Within DFT-LDA, Re2S3Se (No. 156) (remark: doubtful: it includes the strain energy of another functional's geometry) is found to have an E_f of -0.4 eV per atom.
ScInGa2O6 (No. 164) was studied in DFT-LDA, where its E_f equals -2.5 eV per atom.
Within MS2, CaLi2 (No. 139) is found to have an E_f of 0.0 eV per atom. Measurements on CaLi2 (P63/mmc) find a formation enthalpy of -8.099 kJ/mol (solution calorimetry in liquid Al).
Within DFT (PBEsol), TiNiSi2 (P4/mmm) is found to have an E_f of -0.6 eV per atom.